chalcopyrite cadmium germanium phosphide (ε_biax = -3% in the (110) plane) was studied in PBEsol, where its computed band gap equals 0.85 eV. When unstrained CdGeP2 (chalcopyrite, I-42d) is measured, the band gap is 1.72 eV.
Within PBEsol+U, rhombohedral Cd₂Pb₂SnS₅ (R3m) is found to have a hole mass (harmonic mean over directions) of 0.468 m_e.
AlAs (P42/mnm) was studied in r2SCAN (remark: without LO-TO splitting), where its highest zone-center phonon equals 379 cm⁻¹. As measured, AlAs (zinc blende, F-43m) has a highest zone-centre phonon of 363 cm⁻¹ (Raman).
tetragonal IrRh₂Al₃ (P4/mmm) was studied in LDA, where its volume equals 13.0 Å³ per atom.
Within PET-OMAD-S (machine-learned potential), Ba4PBiO (I4mm) (remark: without LO-TO splitting) is found to have a highest zone-center phonon of 292 cm⁻¹.
Within r2SCAN+SOC, rhombohedral LaTaC₂ (R3̄m) is found to have a volume of 14.6 Å³ per atom.
rhombohedral Ga₂AlBP₄ (R3m) was studied in PBEsol (remark: without LO-TO splitting), where its highest zone-center phonon equals 718 cm⁻¹.
Within HSE06, monoclinic Pb₅Si₃ (Cm) is found to have a volume of 32.4 Å³ per atom.
rhombohedral Ba₂BiSbO₆ (R3̄) was studied in HSE06, where its density equals 7.457 g/cm³, its mean distance to the nearest neighbour equals 2.179 Å, its lattice constant a equals 6.066 Å, its lattice constant c equals 14.70 Å and its mean distance from the Ba site to its 6 nearest neighbours equals 2.873 Å. In experiments on it, a = 6.057, c = 14.781 Å (diffraction).
tetragonal Si₇C (P4̄m2) (pressure: 10 GPa) was studied in PBEsol+D3(BJ), where its computed band gap equals 0.00 eV.
monoclinic Sc₄PAsBiSb (P2/m) was studied in PBEsol, where its volume equals 21.9 Å³ per atom.
Within r2SCAN+D3(BJ), tetragonal Ta₂Se (P4/nmm) (-0.8% [110] uniaxial strain) is found to have a mean transverse strain of 0.227 %.
orthorhombic TiNbPd₄ (Pmmm) was studied in HSE06 (remark: doubtful: it includes the strain energy of another functional's geometry), where its formation energy equals -0.64 eV per atom.
tetragonal GaAl₂P₃ (I4̄m2) (ε_biax = +1% in the (001) plane) was studied in PBEsol, where its energy relative to the unstrained cell equals 1.567 meV/atom and its mean in-plane stress, positive in tension equals 1.263 GPa.
Within rMS-RPBEl, Heusler NbRu₂Al (-1.6% [001] uniaxial strain) is found to have a density of states within about 0.2 eV of the Fermi level of 0.054 states/eV per atom, an energy relative to the unstrained cell of 4.439 meV/atom and a uniaxial stress, positive in tension of -5.947 GPa.
Within HSE06, Ag7Cu (Fm-3m) (on the lattice of Pt7Cu) is found to have a density of states within about 0.2 eV of the Fermi level of 0.229 states/eV per atom.
cubic W₃Ta (Pm3̄n) was studied in HSE06 (remark: doubtful: it includes the strain energy of another functional's geometry), where its formation energy equals 0.14 eV per atom.
AlBiO3 (C2/m) (+2% biaxial strain in the (001) plane, other dimensions held) was studied in r2SCAN, where its energy relative to the unstrained cell equals 7.828 meV/atom and its mean in-plane stress, positive in tension equals 4.880 GPa.
Within r2SCAN+D3(BJ), monoclinic InAsS₃ (C2/m) is found to have a formation energy of -0.41 eV per atom.
Within r2SCAN, rhombohedral Mg₂Ga₃AlO₈ (R3m) is found to have a hole mass (harmonic mean over directions) of 1.480 m_e.
Within MS-B86bl, tetragonal TiPt₂ (I4/mmm) is found to have a density of states within about 0.2 eV of the Fermi level of 0.761 states/eV per atom and a mean Fermi velocity of 2.977 10⁵ m/s.
Within B3LYP, rhombohedral Ba₂OsBiO₆ (R3̄) (-0.75% [11̄00] uniaxial strain) (remark: not the ground state; doubtful: the cells may differ in a second way, such as a distortion that only some of them made, so their differences needn't come from the stated change) is found to have a volume of 15.8 Å³ per atom.
orthorhombic ZnAlAsO (Pca2₁) was studied in r2SCAN, where its density equals 4.632 g/cm³, its mean distance to the nearest neighbour equals 2.024 Å, its lattice constant a equals 6.187 Å, its lattice constant b equals 7.118 Å, its lattice constant c equals 5.968 Å and its mean distance from the As site to its 4 nearest neighbours equals 2.412 Å.
orthorhombic MgZn₄SeTe₄ (Imm2) was studied in PBEsol (remark: doubtful), where its static dielectric constant equals 10.7.